Calculated properties

formula	symmetry	system	observed	theory	remark	result
rhombohedral La₂SbSe	No. 166	(10-14) facet	-	r2SCAN meta-GGA	-	vacuum work function 2.88 eV
triclinic NiO₅SiTi	No. 2	-	-	r2SCAN+U	-	maximum on-site magnetic moment 1.69 μ_B; Js 0.00 T; energy of the lowest non-ferromagnetic order relative to the ferromagnetic state -1 meV per magnetic atom
Ga3O4	R-3m	-	-	r2SCAN meta-GGA	-	density ρ 5.43 g cm⁻³; E_hull (compound itself excluded from the hull) 243 meV/atom; crystal binding energy relative to isolated atoms 4.59 eV/atom; density of states at the Fermi level 0.12 per eV per atom
tetragonal HfMnSc₂Se₆	No. 141	-	-	r2SCAN+rVV10	-	density ρ 5.29 g cm⁻³; E_hull (compound itself excluded from the hull) 34 meV/atom; crystal binding energy relative to isolated atoms 5.08 eV/atom
NbO-type NW	-	-	NW (phase not stated): density 15940 kg/m³	r2SCAN meta-GGA	-	density ρ 14.29 g cm⁻³; E_hull (compound itself excluded from the hull) -14 meV/atom; crystal binding energy relative to isolated atoms 6.86 eV/atom; density of states at the Fermi level 0.26 per eV per atom
hexagonal diamond Sn	-	NSP calculation	Sn (I41/amd): volume 27.05 Å³/atom (diffraction)	r2SCAN meta-GGA	-	average volume per atom 35.4 Å3/atom
cubic AsB	-	(210) facet	-	r2SCAN+rVV10	may be polar	surface formation energy 2.05 J/m^2
Li9Be2As2O2Cl3	I4/mmm	(100) surface	-	r2SCAN meta-GGA	-	surface formation energy 0.53 J/m^2
monoclinic B₂GaO₆Y	No. 5	-	-	HSE06 hybrid DFT	-	theoretical Eg^dir 6.39 eV
hexagonal LiS₃Zr₂	No. 182	-	-	r2SCAN meta-GGA	-	ΔEf -1.79 eV/atom
Sc3HfIrPt3BiSb3	R3m	-	-	r2SCAN meta-GGA	-	net magnetic moment μ 0.00 μB per atom
MnInO(AsO4)	Cc	-	-	r2SCAN+U+rVV10	-	maximum on-site magnetic moment 4.19 μ_B; Js 0.00 T; energy of the lowest non-ferromagnetic order relative to the ferromagnetic state -14 meV per magnetic atom
rhombohedral CaCoTe₄Zn₂	No. 166	-	-	r2SCAN meta-GGA	-	density ρ 5.71 g cm⁻³; E_hull (compound itself excluded from the hull) 238 meV/atom; crystal binding energy relative to isolated atoms 2.91 eV/atom; density of states at the Fermi level 0.21 per eV per atom
ZrMn2Pd3	P-3m1	(20-21) surface	-	r2SCAN meta-GGA	-	surface formation energy 1.54 J/m^2
hexagonal CoRh	No. 194	-	-	r2SCAN meta-GGA	-	ΔEf 0.03 eV/atom
triclinic Te₄WZr	No. 2	-	-	r2SCAN+rVV10	-	ΔEf -0.57 eV/atom